Calculations on the In2AlSb3 (11-20) surface in P3m1, no. 156 (4.5 Å film) with GGA-PBEsol yield an IP of 4.9 eV.
Calculations on the InGaAsSb (11-20) surface in P3m1, no. 156 (6.4 Å film) with GGA-PBEsol yield an IP of 4.9 eV.
With rev-vdW-DF2, we obtain for a nanosheet of ordered SnS0.5Se0.5 (remark: doubtful) an IP of 4.5 eV.
Calculations on the (010) surface of HfZrS4 in P21/m (7.5 Å film) with GGA-PBE yield an IP of 5.6 eV.
Calculations on a (10-10) slab of cadmium selenide (about 15 Å thick, with S for the outermost Se) with PBE0@PBE yield an IP of 6.7 eV.
With GGA-PBEsol, we obtain for the CaInAlO4 (11-20) surface in R3m, no. 160 (5.1 Å film) an IP of 5.1 eV.
With vdW-DF, we obtain for a nanosheet of rhombohedral tungsten disulfide (3 layers) (remark: doubtful) an IP of 5.4 eV. In experiments on WS2 (R3m), the ionisation energy is 5.74 eV (film, 1 layer).
Calculations on a (001) slab of titanium dioxide (about 9 Å thick) with DFT-LDA yield an IP of 6.7 eV.
With HSE, we obtain for the YCN (010) surface in C2/m, no. 12 (7.4 Å film) an IP of 3.3 eV.
Calculations on the (001) surface of AgReO4 in I41/a (11.3 Å film) with SCAN yield an IP of 7.4 eV.
With r²SCAN, we obtain for the rock-salt lithium chloride (110) surface in Fm-3m, no. 225 (9.0 Å film) an IP of 6.9 eV.
With HSE06@PBE, we obtain for a sheet of orthorhombic GeS in Pnma (3 layers) an IP of 5.3 eV. In experiments on GeS (orthorhombic layered, Pnma), the ionisation energy is 5.74 eV (XPS).